Computed values

Within r2SCAN, the niobium molybdenum hafnium carbide NbMoHfC in P-6m2 (remark: without LO-TO splitting) is found to have a highest optical phonon frequency at Γ of 610 1/cm.
2H-SiC ((10-10) in-plane biaxial strain of +1.5%) was studied in HSE06@PBE, where its theoretical electronic band gap equals 3.10 eV. In the lab, unstrained SiC (2H, P63mc) shows a band gap of 3.2 eV.
fluorite-type LuH2 in Fm-3m was studied in PBEsol, where its lattice parameter a equals 4.958 Å, its calculated density equals 9.645 g/cm3, its mean nearest-neighbor separation equals 2.147 Å, its minimum first-shell coordination distance d_min of H equals 2.147 Å and its largest H–ligand distance in the first coordination shell equals 2.147 Å. Measurements on it find a = 5.033 Å (fluorite type) and a density of 9.22 g/cm³ (fluorite).
AgMo3 intermetallic in Pm-3m (using the AgAl3 cell parameters) was studied in PBEsol, where its density of states within about 0.2 eV of the Fermi energy equals 0.656 states/eV per atom and its average electron speed at the Fermi level equals 5.881 10⁵ m/s.
Within r2SCAN, Ta in Im-3m (+0.5% biaxial strain in the (001) plane) is found to have a ρ0λ within the basal plane of 4.396 10⁻¹⁶ Ω m², a bulk resistivity × MFP, c direction of 4.251 10⁻¹⁶ Ω m², an E(ε) − E(0) of 0.516 meV per atom and a mean in-plane stress σ∥ (positive = tensile) of 1.007 GPa.
Within GW (G0W0@PBE), cubic perovskite BaLiF3 ([001] axis strained uniaxially by +2%) is found to have a theoretical electronic band gap of 9.73 eV. Experiment gives unstrained BaLiF3 (Pm-3m) an optical gap of 10.08 eV (single crystal, VUV absorption edge).
the cadmium arsenide CdAs2 in I4122 (-2.4% biaxial strain parallel to (001), zero out-of-plane strain) was studied in PBEsol, where its E(ε) − E(0) equals 9.205 meV per atom and its mean in-plane stress σ∥ (positive = tensile) equals -2.427 GPa.
In2AlP2As in I-4m2 was studied in LDA, where its hole effective mass mh* harmonically averaged over directions equals 0.161 m_e.
cubic BiLi3 was studied in PBEsol, where its lowest optical-branch frequency at the BZ center (negative for an imaginary mode) equals 167.2 1/cm.
Within LDA, B2 MoW in Pm-3m (remark: without LO-TO splitting) is found to have a highest optical phonon frequency at Γ of 184 1/cm.
the magnesium chloride MgCl2 in P42/mnm was studied in PBEsol (remark: without LO-TO splitting), where its highest optical phonon frequency at Γ equals 315 1/cm.
the potassium silver bromide KAg3Br4 in Pm-3m was studied in PBEsol, where its theoretical electronic band gap equals 0.64 eV.
Al4SbAs3 in P-43m was studied in PBEsol, where its hole effective mass mh* harmonically averaged over directions equals 0.196 m_e, its arithmetic mean of the Voigt and Reuss shear moduli equals 35.93 GPa, its isotropic Young's modulus in the Voigt–Reuss–Hill (VRH) scheme equals 91.34 GPa, its frequency of the highest optical mode at Γ in the computed cell equals 381.7 1/cm, its excess enthalpy over a mechanical mixture of F-43m AlAs and F-43m AlSb equals 27.30 meV per atom and its Poisson's ratio (Voigt–Reuss–Hill average) equals 0.271.
NbRuRhGa intermetallic in P4mm was studied in PBEsol, where its second-order elastic constant C13 equals 208.8 GPa, its second-order elastic constant C33 equals 284.5 GPa, its second-order elastic constant C44 equals 102.3 GPa, its Drude plasma energy ħω_p averaged over directions equals 4.772 eV, its ħω_p,ab equals 4.971 eV and its c-axis unscreened plasma energy equals 4.348 eV.
TiSi2C3 in I-4m2 was studied in PBEsol, where its arithmetic mean of the Voigt and Reuss shear moduli equals 81.68 GPa, its isotropic Young's modulus in the Voigt–Reuss–Hill (VRH) scheme equals 215.7 GPa, its second-order elastic constant C11 equals 406.3 GPa, its second-order elastic constant C12 equals 50.33 GPa and its second-order elastic constant C13 equals 139.6 GPa.
the zinc cadmium telluride ZnCdTe2 in P-4m2 was studied in PBE0, where its theoretical electronic band gap equals 2.49 eV.
Within GW (G0W0@LDA), antifluorite Mg2Si is found to have a theoretical electronic band gap of 0.65 eV. In experiments on it, the band gap is 0.77 eV (antifluorite, 0 K, indirect).
Within AM05, HfSiC2 in P3m1 (remark: doubtful: it includes the strain energy of another functional's geometry) is found to have a formation energy from the elements of -0.04 eV atom⁻¹.
Heusler SnAg2Li in Fm-3m was studied in r2SCAN (remark: without LO-TO splitting), where its highest optical phonon frequency at Γ equals 273 1/cm.
AlInPAs in P3m1 ((0001) in-plane biaxial strain of +1.5%) was studied in GFN1-xTB (tight binding), where its volume equals 24.2 Å³ per atom.
Within PBEsol, gamma-AlTi ((001) in-plane biaxial strain of -1.5%) is found to have a density of states within about 0.2 eV of the Fermi energy of 0.924 states/eV per atom, an average electron speed at the Fermi level of 3.693 10⁵ m/s, a Drude plasma energy ħω_p averaged over directions of 5.073 eV, a ħω_p,ab of 5.248 eV, a c-axis unscreened plasma energy of 4.703 eV and a bulk resistivity × MFP, directional mean of 8.280 10⁻¹⁶ Ω m².
tetragonal CaC2 was studied in optB88-vdW, where its theoretical lowest direct band-gap energy E_dir equals 2.532 eV.
Within AM05, the indium scandium nitride InSc2N3 in I-4m2 is found to have a theoretical electronic band gap of 1.97 eV.
Mg5Al3 intermetallic in Amm2 was studied in PBE, where its theoretical electronic band gap equals 0.00 eV.
NaN3 in R-3m was studied in MACE-MPA-0+D3(BJ) (machine-learned potential), where its second-order elastic constant C44 equals 15.07 GPa, its Poisson's ratio (Voigt–Reuss–Hill average) equals 0.300, its vL (polycrystal) equals 5.581 km/s, its transverse elastic wave velocity in the polycrystal equals 2.984 km/s and its Debye temperature ΘD from the average sound velocity equals 398.7 K.
Within rev-vdW-DF2, rock-salt CaO in Fm-3m is found to have an electron effective mass of 0.55 m_e. When CaO (phase not stated) is measured, the electron mass is 0.5 m_e (700 K, Hall mobility).
Within LAK, the yttrium scandium gallium nitride YScGaN3 in P3m1 is found to have a volume of 12.1 Å³ per atom.
Within MACE-MPA-0 (machine-learned potential), hcp Mg is found to have a volume of 22.8 Å³ per atom. As measured, Mg (P63/mmc) has a volume of 23.24 Å³/atom (diffraction).
Ge3Si in P3m1 ((0001) in-plane biaxial strain of -1.5%) was studied in PBE+D3(BJ), where its E(ε) − E(0) equals 5.855 meV per atom and its mean in-plane stress σ∥ (positive = tensile) equals -2.878 GPa.
Within PBEsol, the indium gallium phosphide InGaP2 in P3m1 ([0001] axis strained uniaxially by +2.4%) is found to have a volume of 23.0 Å³ per atom.
the hafnium oxide HfO2 in P3221 was studied in PBEsol (remark: doubtful; without LO-TO splitting), where its highest optical phonon frequency at Γ equals 953 1/cm. In experiments on HfO2 (P21/c), the highest zone-centre phonon is 773 cm⁻¹ (Raman scattering).
Within r2SCAN, the scandium arsenide ScAs in Fm-3m (using the ScP cell parameters) is found to have an electron-phonon coupling strength λ of 0.099 and a mean free path le of conduction electrons at 300 K of 36.31 nm.